First-principles data

We ran HSE06 on cubic BAs (space group F-43m) (+1% biaxial strain in the (110) plane) (remark: without LO-TO splitting) and found that its highest optical phonon frequency at Γ is 715 cm^-1. In experiments on unstrained BAs (zinc blende, F-43m), the highest zone-centre phonon is 698 cm⁻¹ (single crystal, 294 K, Raman spectroscopy).
When CaSn5Te6 (space group C2/m) is calculated with PBEsol (remark: without LO-TO splitting), the highest optical phonon frequency at Γ is 167 cm^-1.
We ran r2SCAN on Mg$_3$Sc$_2$Os (space group #123) (remark: without LO-TO splitting) and found that its highest optical phonon frequency at Γ is 308 cm^-1.
We ran HSE06 on Y4Au3Li (space group P4/mmm) (+1.2% biaxial strain in the (001) plane) (remark: without LO-TO splitting) and found that its highest optical phonon frequency at Γ is 327 cm^-1.
When BaAl2O4 (space group C2) (-3.6% uniaxial strain along [001]) is calculated with r2SCAN (remark: without LO-TO splitting), the highest optical phonon frequency at Γ is 967 cm^-1.
We ran LDA on BaPtAu$_4$ (space group #65) (at p = 4 GPa) (remark: without LO-TO splitting) and found that its highest optical phonon frequency at Γ is 210 cm^-1.
We ran PBEsol on Nb$_4$CN$_3$ (space group #164) (remark: without LO-TO splitting) and found that its highest optical phonon frequency at Γ is 724 cm^-1.
We ran HSE06 on B2 RuAl (space group #221) (-1.5% biaxial strain parallel to (110)) (remark: without LO-TO splitting) and found that its highest optical phonon frequency at Γ is 349 cm^-1.
When InGa4N3As2 (space group R3m) is calculated with r2SCAN (remark: without LO-TO splitting), the highest optical phonon frequency at Γ is 629 cm^-1.
We ran PBEsol on NbMo7 (space group P4/mmm) (remark: without LO-TO splitting) and found that its highest optical phonon frequency at Γ is 273 cm^-1.
We ran PBEsol on HfTaCu (space group #129) (remark: without LO-TO splitting) and found that its highest optical phonon frequency at Γ is 169 cm^-1.
When Ba$_2$ZrSnO$_6$ (space group #225) (at p = 3 GPa) is calculated with r2SCAN (remark: without LO-TO splitting), the highest optical phonon frequency at Γ is 798 cm^-1.